Simulation summary

- Ta$_4$AgAu (space group P1, triclinic): PET-OMat-S (machine-learned potential) average volume per atom 18.1 Å^3/atom
- Y$_3$IrO (space group Cmcm, orthorhombic): r2SCAN meta-GGA average volume per atom 20.3 Å^3/atom
- CuGe$_2$As$_3$ (space group Cc, monoclinic): HSEsol average volume per atom 21.4 Å^3/atom
- Sr$_3$CaZr$_4$N$_8$ (space group C2/m, monoclinic): MACE-MPA-0 (machine-learned potential) average volume per atom 14.4 Å^3/atom
- Hg$_3$Te$_2$Se (space group Pm, monoclinic): PET-OMat-S+D3(BJ) (machine-learned potential) average volume per atom 33.2 Å^3/atom
- NdZnAsO (space group P4/nmm, tetragonal): DFT (PBEsol) average volume per atom 17.3 Å^3/atom
- HfMoZr$_6$O$_{16}$ (space group I222, orthorhombic): r2SCAN meta-GGA average volume per atom 14.1 Å^3/atom
- NbW$_2$ (space group P2$_1$/m, monoclinic): r2SCAN meta-GGA average volume per atom 16.5 Å^3/atom
- Hg2SnGeAs3P (space group P1): DFT (PBEsol) average volume per atom 25.9 Å^3/atom
- Co$_4$Pd$_4$PtNi$_4$ (space group I4/m, tetragonal): EAM (force field) average volume per atom 12.6 Å^3/atom
- Ba$_2$Sr$_4$N$_3$H$_3$ (space group C2/m, monoclinic): DFT (PBEsol) average volume per atom 19.8 Å^3/atom
- PdRhRu12 (space group P2/m): r2SCAN meta-GGA average volume per atom 13.6 Å^3/atom
- Ta$_2$Re$_3$W$_2$ (space group Cm, monoclinic): PET-OMAD-S (machine-learned potential) average volume per atom 15.7 Å^3/atom
- NbWMo (space group C2/m, monoclinic): DFT (PBEsol) average volume per atom 16.1 Å^3/atom
- Ni2PTe2 (space group P63/mmc): r²SCAN+rVV10 average volume per atom 19.5 Å^3/atom
- Cs$_2$Se$_3$ (space group Cmc2$_1$, orthorhombic): DFT (PBEsol) average volume per atom 36.0 Å^3/atom [measured: volume = 37.86 Å³/atom (diffraction)]